Relaxed structures from a DFT study of Li on Al's site in AlP (F-43m)

They can include metastable forms and reference structures, such as a clean host or a free molecule. Learned potentials proposed many of the starting structures, and made any amorphous part.

A periodic cell (Al26LiP27, charge -2), relaxed in r2SCAN:
54
Lattice="-8.2175 0 8.2175 0 8.2175 8.2175 -8.2175 8.2175 0" pbc="T T T"
P -4.11 4.126 4.108
P -6.853 6.855 4.096
P -9.595 9.596 4.101
Al -2.736 2.747 5.481
Al -5.485 5.496 5.483
Al -8.221 8.221 5.464
P -6.844 4.108 6.845
P -9.59 6.85 6.846
P -12.334 9.597 6.839
P -6.848 9.591 6.848
P -9.588 12.344 6.847
P -4.098 6.853 6.853
Al -8.217 5.467 8.218
Al -10.971 8.222 8.214
Al -5.464 8.22 8.222
Al -8.218 10.973 8.217
Li -8.207 16.389 8.226
Al -13.725 10.929 8.258
Al -10.936 13.718 8.267
P -9.59 4.109 9.591
P -6.845 6.849 9.591
P -12.339 6.855 9.581
P -15.075 9.593 9.577
P -9.586 9.591 9.588
P -4.103 9.596 9.595
P -12.331 12.32 9.576
P -6.85 12.345 9.586
P -9.607 15.063 9.602
Al -13.728 8.269 10.924
Al -16.395 10.928 10.926
Al -8.269 13.72 10.935
Al -10.938 16.393 10.938
Al -10.952 5.496 10.95
Al -8.213 8.22 10.973
Al -10.966 10.96 10.97
Al -5.484 10.964 10.952
Al -13.688 13.679 10.966
P -9.582 6.852 12.338
P -12.324 9.572 12.329
P -6.839 9.595 12.335
P -15.078 12.319 12.321
P -9.574 12.318 12.334
P -12.325 15.071 12.326
Al -10.92 8.265 13.732
Al -8.257 10.924 13.73
Al -13.683 10.961 13.686
Al -16.384 13.718 13.718
Al -10.962 13.679 13.689
Al -13.712 16.393 13.714
P -15.047 15.063 15.047
P -9.573 9.585 15.081
P -12.318 12.318 15.078
Al -10.923 10.925 16.396
Al -13.717 13.718 16.384

A periodic cell (Al26LiP27), relaxed in r2SCAN:
54
Lattice="-8.2175 0 8.2175 0 8.2175 8.2175 -8.2175 8.2175 0" pbc="T T T"
Al -2.718 0.057 2.718
Al -5.478 2.75 2.74
Al -8.213 5.468 2.769
P -4.111 4.115 4.108
P -6.844 6.854 4.112
P -9.573 9.608 4.106
Al -5.5 0.056 5.499
Al -2.742 2.749 5.475
Al -10.947 5.5 5.488
Al -5.486 5.482 5.482
Al -8.21 8.229 5.473
P -4.116 6.852 6.841
P -6.843 9.605 6.843
P -9.591 12.328 6.843
P -6.856 4.108 6.854
P -9.582 6.873 6.853
P -12.329 9.607 6.861
Al -13.67 5.47 8.224
Al -8.217 5.489 8.218
Al -2.765 5.473 8.209
Al -10.962 8.23 8.225
Al -5.473 8.228 8.211
Al -8.217 10.968 8.216
Li -8.205 16.391 8.223
Al -13.742 10.941 8.258
P -9.578 4.111 9.582
P -12.323 6.854 9.59
P -6.852 6.87 9.584
P -15.078 9.549 9.577
P -9.591 9.605 9.591
P -4.109 9.607 9.573
P -12.351 12.318 9.595
P -6.847 12.329 9.589
P -9.674 14.951 9.676
Al -10.954 5.483 10.95
Al -5.484 5.502 10.949
Al -13.713 8.26 10.94
Al -16.389 10.943 10.912
Al -8.225 8.228 10.962
Al -10.969 10.967 10.972
P -9.592 6.85 12.319
P -12.323 9.574 12.33
P -6.862 9.607 12.326
P -15.055 12.319 12.301
P -12.325 15.082 12.327
P -9.594 12.316 12.355
Al -8.222 5.471 13.669
Al -10.933 8.256 13.718
Al -8.261 10.936 13.746
Al -13.68 10.968 13.684
P -14.982 14.953 14.98
P -9.568 9.541 15.085
P -12.297 12.316 15.06
Al -10.905 10.938 16.396

A periodic cell (Al26LiP27, net moment 2 μB), relaxed in r2SCAN:
54
Lattice="-8.2175 0 8.2175 0 8.2175 8.2175 -8.2175 8.2175 0" pbc="T T T"
Al -5.447 5.466 0.025
Al -2.755 0.039 2.749
Al -5.476 2.748 2.743
Al -8.196 5.465 2.771
P -4.11 4.126 4.106
P -6.844 6.864 4.116
P -9.587 9.604 4.113
Al -5.469 0.04 5.463
Al -2.745 2.751 5.472
Al -10.946 5.476 5.489
Al -5.481 5.486 5.479
Al -0.027 5.473 5.45
Al -8.219 8.226 5.479
P -6.853 4.119 6.841
P -9.585 6.859 6.85
P -4.118 6.865 6.84
P -12.321 9.603 6.849
P -6.85 9.601 6.847
P -9.59 12.331 6.843
Al -5.504 2.732 8.211
Al -8.219 5.476 8.217
Al -2.764 5.475 8.187
Al -10.955 8.225 8.217
Al -5.479 8.226 8.217
Al -8.218 10.964 8.218
Li -8.203 16.377 8.227
P -9.593 4.117 9.583
P -12.318 6.865 9.593
P -6.854 6.86 9.58
P -15.03 9.614 9.624
P -9.589 9.6 9.587
P -4.114 9.605 9.581
P -12.337 12.322 9.59
P -6.846 12.331 9.589
P -9.69 14.959 9.696
Al -8.221 2.732 10.933
Al -5.492 5.482 10.943
Al -10.954 5.487 10.954
Al -13.694 8.242 10.96
Al -8.218 8.225 10.955
Al -10.959 10.958 10.964
P -9.595 6.866 12.319
P -12.319 9.592 12.332
P -6.855 9.605 12.321
P -15.061 12.321 12.316
P -9.588 12.318 12.34
P -12.327 15.051 12.326
Al -10.937 8.254 13.716
Al -8.239 10.934 13.728
Al -13.689 10.957 13.693
P -14.956 14.957 14.961
P -9.583 9.58 15.068
P -12.313 12.318 15.065
Al -10.924 10.933 16.416

A periodic cell (Al26LiP27, charge +2), relaxed in r2SCAN with forces of up to 0.11 eV/Å left:
54
Lattice="-8.2175 0 8.2175 0 8.2175 8.2175 -8.2175 8.2175 0" pbc="T T T"
Al -5.407 5.498 0.094
Al -5.616 8.086 2.527
Al -5.343 2.728 2.752
Al -8.12 5.366 2.817
Al -10.938 8.21 2.802
Al -0.246 3.114 3.089
P -3.998 4.12 4.125
P -6.816 6.794 4.131
P -9.49 9.56 4.138
Al -8.104 2.775 5.401
Al -10.959 5.503 5.51
Al -5.381 5.471 5.491
Al -8.121 8.194 5.524
Al -13.598 8.288 5.501
Al -10.841 11.01 5.508
Al -5.515 10.986 5.488
Al -0.03 5.737 5.711
P -6.815 4.116 6.818
P -9.534 6.837 6.838
P -12.176 9.604 6.823
P -4.044 6.877 6.874
P -6.807 9.602 6.886
P -9.531 12.386 6.937
Li -0.892 7.901 7.866
Al -5.587 2.527 8.078
Al -10.962 2.816 8.19
Al -8.136 5.511 8.202
Al -10.866 8.213 8.218
Al -5.428 8.231 8.239
Al -8.167 10.966 8.266
Al -11.08 13.561 8.281
P -15.178 8.816 8.8
P -9.533 4.153 9.554
P -12.2 6.84 9.6
P -6.82 6.885 9.596
P -9.56 9.611 9.606
P -3.998 9.576 9.574
P -12.547 12.176 9.578
P -6.76 12.293 9.634
P -9.773 14.726 9.893
Al -11.064 10.893 10.899
Al -10.871 5.517 11.004
Al -5.504 5.498 10.972
Al -8.176 8.262 10.967
P -12.584 9.59 12.158
P -6.754 9.6 12.312
P -9.722 12.256 12.327
P -9.563 6.951 12.374
P -12.34 15.06 12.358
P -15.091 12.543 12.521
Al -11.114 8.309 13.539
P -9.82 9.887 14.724
P -12.377 12.388 15.064
P -14.893 15.384 15.39

A periodic cell (Al26LiP27, charge -1, net moment 1 μB), relaxed in r2SCAN with forces of up to 0.10 eV/Å left:
54
Lattice="-8.2175 0 8.2175 0 8.2175 8.2175 -8.2175 8.2175 0" pbc="T T T"
Al -2.719 0.024 2.719
Al -5.478 2.745 2.74
Al -8.225 5.472 2.754
P -4.11 4.122 4.107
P -6.846 6.858 4.105
P -9.581 9.605 4.106
Al -5.499 0.023 5.499
Al -2.742 2.745 5.475
Al -10.953 5.48 5.483
Al -5.485 5.488 5.482
Al -8.214 8.224 5.471
P -6.849 4.113 6.849
P -9.584 6.863 6.85
P -4.108 6.856 6.844
P -6.844 9.602 6.843
P -9.59 12.331 6.843
P -12.329 9.604 6.854
Al -13.681 5.474 8.212
Al -8.217 5.475 8.219
Al -2.754 5.473 8.223
Al -10.963 8.223 8.221
Al -5.47 8.224 8.214
Al -8.219 10.964 8.217
Li -8.209 16.403 8.225
Al -13.735 10.936 8.257
P -9.586 4.112 9.587
P -12.329 6.859 9.591
P -6.848 6.863 9.585
P -15.074 9.576 9.579
P -9.592 9.601 9.592
P -4.107 9.604 9.58
P -12.343 12.321 9.587
P -6.847 12.331 9.588
P -9.642 14.985 9.641
Al -13.72 8.266 10.934
Al -16.393 10.937 10.919
Al -10.951 5.488 10.95
Al -5.479 5.484 10.956
Al -8.22 8.222 10.964
Al -10.969 10.964 10.973
P -9.591 6.857 12.329
P -12.322 9.576 12.328
P -6.855 9.603 12.328
P -15.063 12.32 12.31
P -9.584 12.32 12.346
P -12.324 15.08 12.328
Al -8.209 5.473 13.68
Al -10.929 8.264 13.724
Al -8.257 10.932 13.739
Al -13.679 10.963 13.683
P -15.012 14.985 15.011
P -9.573 9.57 15.079
P -12.308 12.32 15.069
Al -10.914 10.933 16.396

A periodic cell (Al26LiP27, charge +1, net moment 1 μB), relaxed in r2SCAN with forces of up to 0.16 eV/Å left:
54
Lattice="-8.2175 0 8.2175 0 8.2175 8.2175 -8.2175 8.2175 0" pbc="T T T"
Al -5.567 8.089 2.537
Al -5.413 2.751 2.762
Al -10.964 8.224 2.765
Al -0.229 3.106 3.086
P -4.028 4.124 4.122
P -6.842 6.809 4.088
P -9.51 9.57 4.123
Al -10.937 5.477 5.483
Al -5.454 5.46 5.472
Al -8.132 8.196 5.501
Al -13.584 8.299 5.487
Al -10.843 11.029 5.498
Al -5.493 10.971 5.493
P -6.851 4.079 6.811
P -9.529 6.83 6.828
P -4.122 6.852 6.847
P -12.156 9.611 6.814
P -6.825 9.605 6.876
P -9.535 12.406 6.929
Li -0.779 7.929 7.943
Al -5.559 2.538 8.077
Al -8.144 5.488 8.201
Al -10.85 8.211 8.213
Al -5.456 8.226 8.234
Al -2.878 5.386 8.261
Al -13.592 5.485 8.305
Al -8.174 10.98 8.259
P -15.101 8.83 8.822
P -9.54 4.127 9.559
P -12.169 6.824 9.602
P -6.836 6.872 9.601
P -9.554 9.614 9.608
P -4.074 9.597 9.596
P -12.522 12.189 9.573
P -6.789 12.338 9.619
P -9.779 14.84 9.776
Al -11.037 10.918 10.921
Al -10.862 5.502 11.016
Al -5.492 5.497 10.969
Al -8.179 8.257 10.982
Al -8.211 13.631 10.99
P -12.537 9.581 12.178
P -6.792 9.611 12.343
P -9.662 12.283 12.297
P -9.559 6.936 12.39
P -12.324 15.064 12.35
P -15.072 12.533 12.525
Al -11.106 8.286 13.597
Al -8.227 10.96 13.651
Al -8.215 5.75 13.945
P -9.783 9.737 14.858
P -12.339 12.362 15.066
P -14.833 15.392 15.395
Al -10.968 10.971 16.419

A periodic cell (Al26LiP27, charge +1, net moment 1 μB), relaxed in r2SCAN with forces of up to 0.14 eV/Å left:
54
Lattice="-8.2175 0 8.2175 0 8.2175 8.2175 -8.2175 8.2175 0" pbc="T T T"
Al -8.079 5.54 2.55
Al -2.742 5.405 2.753
Al -3.058 0.23 3.059
P -4.105 4.013 4.111
P -6.796 6.821 4.089
P -9.543 9.519 4.12
Al -5.455 5.423 5.467
Al -10.966 5.509 5.489
Al -8.18 8.129 5.492
Al -11.006 10.84 5.493
Al -5.473 10.943 5.484
Al -8.285 13.61 5.51
Al -5.754 0.032 5.749
P -4.08 6.824 6.807
P -6.818 9.528 6.826
P -9.595 12.16 6.811
P -6.846 4.108 6.855
P -9.591 6.834 6.875
P -12.388 9.548 6.929
Al -10.762 13.754 8.084
Li -8.19 0.893 8.215
Al -8.223 5.451 8.23
Al -5.481 8.133 8.192
Al -8.204 10.851 8.211
Al -10.972 8.176 8.258
Al -13.593 11.089 8.279
Al -5.499 13.611 8.296
P -8.867 15.079 8.868
P -4.114 9.531 9.549
P -9.584 4.06 9.59
P -12.327 6.792 9.616
P -6.867 6.836 9.596
P -9.604 9.56 9.609
P -6.808 12.163 9.6
P -12.185 12.526 9.588
P -14.807 9.781 9.799
Al -10.918 11.029 10.926
Al -5.487 5.507 10.975
Al -13.621 8.197 10.999
Al -8.254 8.175 10.978
Al -5.491 10.846 11.011
Al -16.405 10.975 10.997
P -9.58 12.529 12.188
P -9.606 6.79 12.339
P -12.284 9.66 12.302
P -6.931 9.558 12.389
P -15.051 12.352 12.369
P -12.512 15.101 12.517
Al -10.98 8.199 13.64
Al -8.277 11.095 13.601
P -9.777 9.78 14.822
P -12.361 12.359 15.056
P -15.405 14.901 15.419
Al -10.987 10.978 16.405

A periodic cell (Al63LiP64, charge -2), relaxed in r2SCAN:
128
Lattice="-10.9567 0 10.9567 0 10.9567 10.9567 -10.9567 10.9567 0" pbc="T T T"
P -4.109 4.113 4.108
P -6.85 6.854 4.107
P -9.589 9.587 4.095
P -12.331 12.329 4.097
Al -5.479 5.484 5.478
Al -8.23 8.231 5.468
Al -10.959 10.956 5.453
Al -13.688 13.688 5.469
P -6.849 4.113 6.848
P -9.587 6.846 6.843
P -4.108 6.853 6.849
P -12.326 9.589 6.843
P -6.844 9.588 6.844
P -15.071 12.328 6.842
P -9.591 12.324 6.844
P -12.328 15.072 6.843
Al -8.228 5.472 8.228
Al -10.961 8.212 8.213
Al -5.469 8.23 8.229
Al -13.702 10.954 8.212
Al -8.213 10.959 8.213
Al -16.444 13.688 8.226
Al -10.955 13.701 8.212
Al -13.686 16.446 8.227
P -9.584 4.098 9.585
P -12.324 6.843 9.589
P -6.844 6.845 9.587
P -15.07 9.588 9.587
P -9.586 9.586 9.586
P -4.096 9.586 9.589
P -17.815 12.329 9.582
P -12.328 12.328 9.586
P -6.844 12.324 9.591
P -15.07 15.072 9.585
P -9.589 15.069 9.589
P -12.328 17.818 9.586
Al -10.956 5.452 10.957
Al -13.7 8.212 10.953
Al -8.213 8.212 10.961
Al -16.46 10.956 10.954
Al -10.957 10.956 10.957
Al -5.453 10.956 10.96
Al -19.202 13.667 10.998
Al -13.701 13.701 10.959
Al -8.212 13.701 10.955
Al -16.437 16.433 10.971
Al -10.957 16.46 10.956
Al -13.671 19.198 11.003
Li -10.952 21.888 10.961
P -12.328 4.098 12.329
P -15.07 6.846 12.327
P -9.588 6.843 12.325
P -17.818 9.587 12.324
P -12.327 9.586 12.328
P -6.844 9.588 12.327
P -20.536 12.339 12.333
P -15.069 12.324 12.323
P -9.586 12.328 12.328
P -4.098 12.328 12.331
P -17.801 15.067 12.32
P -12.324 15.069 12.324
P -6.844 15.072 12.328
P -15.072 17.796 12.323
P -9.587 17.819 12.327
P -12.345 20.53 12.343
Al -13.685 5.472 13.686
Al -16.445 8.23 13.684
Al -10.953 8.212 13.701
Al -19.205 11 13.664
Al -13.7 10.959 13.701
Al -8.212 10.953 13.702
Al -21.872 13.667 13.668
Al -16.447 13.694 13.698
Al -10.959 13.701 13.702
Al -5.47 13.688 13.687
Al -19.172 16.42 13.698
Al -13.699 16.44 13.7
Al -8.228 16.447 13.685
Al -16.427 19.167 13.7
Al -11.004 19.199 13.67
Al -13.673 21.868 13.673
P -12.326 6.845 15.07
P -15.07 9.588 15.069
P -9.587 9.588 15.071
P -17.801 12.317 15.069
P -12.322 12.324 15.07
P -6.843 12.328 15.07
P -20.551 15.067 15.069
P -15.063 15.058 15.065
P -9.586 15.072 15.07
P -17.805 17.799 15.066
P -12.322 17.796 15.073
P -15.072 20.546 15.073
Al -13.684 8.23 16.445
Al -16.434 10.971 16.436
Al -19.172 13.694 16.423
Al -13.696 13.693 16.449
Al -8.226 13.688 16.444
Al -21.898 16.433 16.433
Al -16.434 16.426 16.436
Al -10.972 16.432 16.438
Al -19.17 19.167 16.444
Al -13.699 19.167 16.427
Al -16.435 21.898 16.435
Al -10.954 10.956 16.461
P -12.325 9.586 17.818
P -15.067 12.316 17.804
P -9.582 12.329 17.816
P -17.805 15.058 17.806
P -12.318 15.066 17.803
P -20.548 17.796 17.798
P -15.063 17.799 17.806
P -17.797 20.546 17.798
Al -13.663 10.998 19.207
Al -16.422 13.693 19.174
Al -10.997 13.665 19.205
Al -19.17 16.44 19.171
Al -13.696 16.419 19.174
Al -21.867 19.198 19.2
Al -16.442 19.167 19.171
Al -19.197 21.868 19.197
P -12.331 12.336 20.54
P -17.797 17.796 20.548
P -20.526 20.53 20.526
P -15.068 15.066 20.552
Al -13.666 13.665 21.874
Al -16.433 16.432 21.899
Al -19.199 19.198 21.867

A periodic cell (Al63LiP64, charge -1, net moment 1 μB), relaxed in r2SCAN:
128
Lattice="-10.9567 0 10.9567 0 10.9567 10.9567 -10.9567 10.9567 0" pbc="T T T"
Al -2.709 0.01 2.708
P -4.108 4.11 4.106
P -6.848 6.848 4.108
P -9.579 9.587 4.104
P -12.314 12.335 4.098
Al -5.479 0.005 5.477
Al -2.733 2.733 5.467
Al -5.479 5.478 5.477
Al -13.692 8.217 5.476
Al -8.223 8.221 5.476
Al -10.954 10.954 5.462
P -6.851 4.11 6.848
P -9.588 6.845 6.847
P -4.11 6.848 6.846
P -12.325 9.591 6.845
P -6.846 9.586 6.844
P -15.068 12.329 6.846
P -9.587 12.327 6.842
P -12.328 15.064 6.84
Al -8.25 0.009 8.247
Al -5.491 2.733 8.224
Al -8.229 5.469 8.227
Al -2.743 5.47 8.213
Al -16.438 8.217 8.221
Al -10.958 8.215 8.215
Al -5.477 8.221 8.221
Al -0.002 8.208 8.211
Al -13.698 10.956 8.215
Al -8.213 10.958 8.212
Al -10.955 13.697 8.211
P -9.59 4.1 9.588
P -12.325 6.848 9.588
P -6.849 6.845 9.586
P -15.068 9.59 9.588
P -9.587 9.589 9.585
P -4.105 9.587 9.577
P -17.816 12.334 9.599
P -12.328 12.329 9.585
P -6.843 12.326 9.585
P -15.073 15.064 9.585
P -9.585 15.067 9.584
P -12.334 17.79 9.578
Li -10.953 0.019 10.959
Al -10.957 5.462 10.957
Al -5.487 5.472 10.96
Al -13.698 8.215 10.955
Al -8.217 8.215 10.957
Al -2.743 8.209 10.952
Al -16.451 10.954 10.959
Al -10.957 10.957 10.956
Al -5.463 10.953 10.953
Al -19.205 13.681 11.003
Al -13.702 13.697 10.958
Al -8.212 13.697 10.953
Al -10.957 16.438 10.956
Al -8.215 19.166 10.957
P -12.325 4.1 12.324
P -15.066 6.845 12.325
P -9.588 6.848 12.325
P -17.81 9.587 12.334
P -12.328 9.589 12.327
P -6.847 9.59 12.323
P -20.532 12.33 12.341
P -15.071 12.327 12.326
P -9.587 12.329 12.326
P -4.1 12.334 12.313
P -17.801 15.073 12.325
P -12.329 15.067 12.328
P -6.842 15.064 12.326
P -15.078 17.793 12.323
P -9.581 17.79 12.333
P -12.371 20.45 12.37
Al -13.686 5.47 13.684
Al -16.438 8.222 13.69
Al -10.956 8.214 13.696
Al -5.476 8.218 13.691
Al -19.192 10.999 13.678
Al -13.701 10.958 13.7
Al -8.216 10.955 13.696
Al -21.866 13.682 13.667
Al -16.446 13.697 13.7
Al -10.96 13.697 13.701
Al -5.468 13.689 13.687
Al -19.173 16.431 13.697
Al -13.7 16.437 13.7
Al -8.215 16.427 13.698
Al -10.955 19.165 13.701
P -12.327 6.845 15.064
P -15.07 9.585 15.067
P -9.589 9.59 15.066
P -17.795 12.32 15.074
P -12.328 12.326 15.07
P -6.848 12.329 15.065
P -20.544 15.073 15.069
P -15.067 15.064 15.067
P -9.588 15.064 15.071
P -17.804 17.81 15.065
P -12.325 17.792 15.078
P -15.06 20.548 15.059
Al -10.952 5.472 16.426
Al -13.692 8.222 16.435
Al -8.222 8.217 16.436
Al -16.435 10.964 16.435
Al -10.96 10.953 16.45
Al -19.169 13.697 16.423
Al -13.7 13.696 16.447
Al -8.226 13.689 16.445
Al -16.435 16.437 16.435
Al -10.962 16.428 16.443
P -12.335 9.586 17.808
P -15.074 12.319 17.795
P -9.6 12.335 17.813
P -17.802 15.064 17.803
P -12.326 15.072 17.801
P -20.546 17.792 17.791
P -15.065 17.809 17.805
P -17.811 20.548 17.81
Al -13.678 10.998 19.191
Al -16.423 13.696 19.17
Al -11.005 13.68 19.204
Al -19.17 16.437 19.169
Al -13.697 16.429 19.173
P -12.338 12.327 20.53
P -15.069 15.072 20.544
P -17.793 17.792 20.545
P -20.503 20.451 20.499
Al -13.665 13.679 21.866
Al -16.427 16.428 21.908

A periodic cell (Al26LiP27, net moment 2 μB), relaxed in HSE06 with forces of up to 0.10 eV/Å left:
54
Lattice="-8.2175 0 8.2175 0 8.2175 8.2175 -8.2175 8.2175 0" pbc="T T T"
Al -5.44 5.459 0.029
Al -2.757 0.049 2.749
Al -5.477 2.746 2.739
Al -8.193 5.46 2.78
P -4.112 4.124 4.107
P -6.838 6.865 4.111
P -9.583 9.603 4.113
Al -0.035 5.471 5.444
Al -5.468 0.05 5.459
Al -2.743 2.75 5.473
Al -10.95 5.476 5.485
Al -5.484 5.485 5.483
Al -8.217 8.22 5.479
P -6.854 4.112 6.84
P -9.588 6.856 6.849
P -4.112 6.872 6.83
P -6.848 9.597 6.847
P -9.589 12.333 6.846
P -12.322 9.604 6.851
Al -5.503 2.732 8.215
Al -8.218 5.475 8.215
Al -2.771 5.474 8.179
Al -10.957 8.221 8.219
Al -5.478 8.22 8.217
Al -8.216 10.961 8.218
Li -8.206 16.376 8.224
P -9.592 4.114 9.581
P -12.323 6.864 9.598
P -6.853 6.856 9.584
P -15.033 9.612 9.622
P -9.587 9.598 9.586
P -4.113 9.608 9.574
P -12.333 12.325 9.59
P -6.848 12.335 9.589
P -9.698 14.95 9.705
Al -8.218 2.733 10.933
Al -5.487 5.482 10.948
Al -10.952 5.483 10.953
Al -13.692 8.25 10.961
Al -8.218 8.222 10.958
Al -10.958 10.958 10.964
P -9.603 6.87 12.322
P -12.322 9.597 12.333
P -6.86 9.61 12.322
P -15.063 12.325 12.318
P -9.588 12.32 12.34
P -12.327 15.063 12.325
Al -10.934 8.27 13.716
Al -8.25 10.932 13.731
Al -13.69 10.96 13.695
P -14.946 14.947 14.952
P -9.576 9.574 15.077
P -12.313 12.32 15.066
Al -10.92 10.932 16.407

A periodic cell (Al26LiP27, charge -1, net moment 1 μB), relaxed in HSE06:
54
Lattice="-8.2175 0 8.2175 0 8.2175 8.2175 -8.2175 8.2175 0" pbc="T T T"
Al -2.722 0.029 2.722
Al -5.477 2.737 2.741
Al -8.221 5.473 2.757
P -4.111 4.121 4.108
P -6.839 6.861 4.101
P -9.573 9.61 4.098
Al -5.495 0.028 5.496
Al -2.742 2.737 5.475
Al -10.95 5.474 5.484
Al -5.487 5.487 5.486
Al -8.216 8.22 5.468
P -6.847 4.103 6.847
P -4.103 6.862 6.837
P -6.845 9.594 6.844
P -9.592 12.329 6.843
P -9.584 6.859 6.853
P -12.338 9.61 6.861
Al -13.68 5.472 8.215
Al -8.216 5.466 8.217
Al -2.755 5.474 8.216
Al -10.968 8.221 8.22
Al -5.468 8.22 8.217
Al -8.216 10.963 8.217
Li -8.21 16.414 8.225
Al -13.736 10.941 8.27
P -9.587 4.106 9.588
P -12.334 6.859 9.596
P -6.852 6.858 9.585
P -15.078 9.577 9.576
P -9.589 9.596 9.588
P -4.099 9.609 9.573
P -12.331 12.325 9.586
P -6.844 12.331 9.592
P -9.645 14.982 9.643
Al -10.949 5.486 10.949
Al -13.721 8.276 10.93
Al -16.382 10.942 10.916
Al -5.482 5.475 10.952
Al -8.219 8.222 10.968
Al -10.967 10.959 10.972
P -9.595 6.859 12.332
P -12.326 9.577 12.329
P -6.861 9.61 12.337
P -15.066 12.326 12.319
P -9.584 12.324 12.336
P -12.325 15.07 12.326
Al -8.215 5.473 13.68
Al -10.926 8.274 13.724
Al -8.27 10.936 13.74
Al -13.682 10.962 13.685
P -15.01 14.984 15.009
P -9.57 9.57 15.083
P -12.315 12.324 15.07
Al -10.912 10.937 16.385

A periodic cell (Al26LiP27, charge -2), relaxed in HSE06:
54
Lattice="-8.2175 0 8.2175 0 8.2175 8.2175 -8.2175 8.2175 0" pbc="T T T"
P -4.11 4.126 4.108
P -6.853 6.855 4.096
P -9.595 9.596 4.101
Al -2.736 2.747 5.481
Al -5.485 5.496 5.483
Al -8.221 8.221 5.464
P -6.844 4.108 6.845
P -9.59 6.85 6.846
P -12.334 9.597 6.839
P -6.848 9.591 6.848
P -9.588 12.344 6.847
P -4.098 6.853 6.853
Al -8.217 5.467 8.218
Al -10.971 8.222 8.214
Al -5.464 8.22 8.222
Al -8.218 10.973 8.217
Li -8.207 16.389 8.226
Al -13.725 10.929 8.258
Al -10.936 13.718 8.267
P -9.59 4.109 9.591
P -6.845 6.849 9.591
P -12.339 6.855 9.581
P -15.075 9.593 9.577
P -9.586 9.591 9.588
P -4.103 9.596 9.595
P -12.331 12.32 9.576
P -6.85 12.345 9.586
P -9.607 15.063 9.602
Al -13.728 8.269 10.924
Al -16.395 10.928 10.926
Al -8.269 13.72 10.935
Al -10.938 16.393 10.938
Al -10.952 5.496 10.95
Al -8.213 8.22 10.973
Al -10.966 10.96 10.97
Al -5.484 10.964 10.952
Al -13.688 13.679 10.966
P -9.582 6.852 12.338
P -12.324 9.572 12.329
P -6.839 9.595 12.335
P -15.078 12.319 12.321
P -9.574 12.318 12.334
P -12.325 15.071 12.326
Al -10.92 8.265 13.732
Al -8.257 10.924 13.73
Al -13.683 10.961 13.686
Al -16.384 13.718 13.718
Al -10.962 13.679 13.689
Al -13.712 16.393 13.714
P -15.047 15.063 15.047
P -9.573 9.585 15.081
P -12.318 12.318 15.078
Al -10.923 10.925 16.396
Al -13.717 13.718 16.384

A periodic cell (Al26LiP27, charge -1, net moment 1 μB), relaxed in HSE06:
54
Lattice="-8.2175 0 8.2175 0 8.2175 8.2175 -8.2175 8.2175 0" pbc="T T T"
Al -5.451 5.455 0.033
Li -8.242 8.222 0.039
Al -5.471 2.744 2.736
P -4.114 4.124 4.114
P -6.849 6.857 4.098
P -9.584 9.592 4.105
Al -5.478 0.059 5.478
Al -2.737 2.743 5.472
Al -10.963 5.479 5.488
Al -5.487 5.497 5.487
Al -0.031 5.459 5.454
Al -8.216 8.216 5.471
P -6.845 4.112 6.846
P -4.1 6.857 6.849
P -9.591 6.858 6.852
P -12.326 9.616 6.862
P -6.852 9.594 6.85
P -9.601 12.332 6.856
Al -8.213 5.475 8.214
Al -10.963 8.223 8.22
Al -5.474 8.215 8.216
Al -8.219 10.963 8.22
Al -13.724 10.954 8.266
Al -10.965 13.704 8.253
P -9.582 4.114 9.585
P -12.329 6.866 9.6
P -6.852 6.857 9.592
P -15.056 9.587 9.573
P -9.592 9.599 9.594
P -4.106 9.59 9.584
P -12.342 12.334 9.597
P -6.859 12.333 9.602
P -9.605 15.018 9.601
Al -13.721 8.273 10.943
Al -16.404 10.922 10.915
Al -10.926 16.425 10.927
Al -10.954 5.48 10.952
Al -5.487 5.481 10.967
Al -8.219 8.222 10.965
Al -10.97 10.969 10.973
Al -8.257 13.706 10.965
P -9.601 6.863 12.327
P -12.329 9.589 12.335
P -6.861 9.618 12.325
P -15.079 12.317 12.317
P -9.593 12.331 12.345
P -12.331 15.083 12.333
Al -10.938 8.27 13.726
Al -8.265 10.949 13.731
Al -13.693 10.961 13.695
P -14.958 14.948 14.961
P -9.57 9.58 15.064
P -12.313 12.314 15.079
Al -10.912 10.92 16.407

A periodic cell (Al26LiP27, charge +2), relaxed in HSE06:
54
Lattice="-8.2175 0 8.2175 0 8.2175 8.2175 -8.2175 8.2175 0" pbc="T T T"
Al -5.623 8.087 2.507
Al -5.345 2.725 2.746
Al -8.099 5.368 2.827
Al -10.945 8.203 2.802
Al -0.244 3.117 3.096
P -4.006 4.118 4.124
P -6.799 6.805 4.135
P -9.499 9.559 4.135
Al -8.083 2.786 5.4
Al -10.964 5.509 5.513
Al -5.373 5.476 5.498
Al -8.123 8.196 5.519
Al -13.598 8.283 5.507
Al -10.838 11.017 5.507
Al -5.51 10.971 5.483
P -6.8 4.12 6.83
P -9.531 6.838 6.838
P -12.172 9.609 6.819
P -4.039 6.886 6.88
P -6.812 9.604 6.886
P -9.525 12.399 6.934
Li -0.908 7.912 7.881
Al -5.593 2.506 8.082
Al -10.965 2.815 8.184
Al -8.137 5.508 8.207
Al -10.868 8.211 8.218
Al -5.434 8.231 8.238
Al -13.624 5.5 8.307
Al -8.173 10.968 8.264
Al -11.083 13.558 8.282
P -15.216 8.822 8.806
P -9.537 4.147 9.555
P -12.198 6.834 9.606
P -6.824 6.887 9.598
P -9.562 9.61 9.606
P -3.997 9.572 9.567
P -12.552 12.168 9.566
P -6.761 12.294 9.63
P -9.763 14.716 9.902
Al -11.07 10.891 10.892
Al -10.868 5.514 11.011
Al -5.504 5.492 10.962
Al -8.18 8.259 10.972
P -12.586 9.58 12.141
P -6.751 9.596 12.31
P -9.732 12.259 12.324
P -9.557 6.946 12.386
P -12.348 15.056 12.354
P -15.079 12.543 12.527
Al -11.118 8.309 13.533
Al -8.227 5.744 13.937
P -9.808 9.895 14.709
P -12.38 12.384 15.057
P -14.889 15.401 15.409
